Ca-Hf-Zr-Bi compound Ca3HfZr2Bi6 (C2/m, No. 12) | hybrid DFT (HSE06) | calculated band gap 0.00 eV
RbInO2 (rubidium indium oxide) (R-3m, No. 166), -1.5% strain applied along the [0001] axis | hybrid DFT (HSE06) | calculated band gap 3.62 eV
Al4As4SZn (R3m, No. 160) | HISS | calculated band gap 2.42 eV
La-Co-Al compound LaCo2Al (R-3m, No. 166) | HSE12s | calculated band gap 0.00 eV
Ga3S2SbSe4 (Cm, No. 8) | vdW-DF-C09 | calculated band gap 0.75 eV
GaAlN2 (gallium aluminum nitride) (R3m, No. 160) | DFT (PBEsol) | calculated band gap 2.51 eV
AsBiFr4P4 (Fmm2, No. 42) | MN12-SX | calculated band gap 0.53 eV
P4SbY5 (Immm, No. 71), +6.75% [010]/[001] shear strain | DFT (PBEsol) | calculated band gap 0.00 eV
KYS2 (potassium yttrium sulfide) (R-3m, No. 166) | DD-r2SCANH | calculated band gap 4.13 eV [expt.: KYS2 (R-3m): band gap 4.01 eV (doped, band edge in photoluminescence excitation)]
Co-Ni compound CoNi4 (Immm, No. 71) | hybrid DFT (HSE06) | calculated band gap 0.00 eV
AuO2Rb5Te (P4/mmm, No. 123), same cell size and shape as Rb5AgO2Te | HISS | calculated band gap 2.76 eV
KLiTlSb (potassium lithium thallium antimonide) (R3m, No. 160) | HSE12 | calculated band gap 0.71 eV
Co6ZnGaGe4 (cobalt zinc gallium germanide) (P6/mmm, No. 191) | HSE12s (remark: doubtful: the cell isn't fully relaxed) | calculated band gap 0.00 eV
Ge-IV | vdW-DF3-opt1 | calculated band gap 0.00 eV
2H-S2Sn, -2% strain applied along the [1-100] axis | DD-PBE0 | calculated band gap 2.14 eV [expt.: unstrained S2Sn (P-3m1): band gap 2.31 eV]
BN (F-43m), -1.5% uniaxial strain along [111] | hybrid DFT (HSE06) | calculated band gap 5.88 eV [expt.: unstrained BN (zincblende, F-43m): band gap 6.4 eV (300 K, indirect)]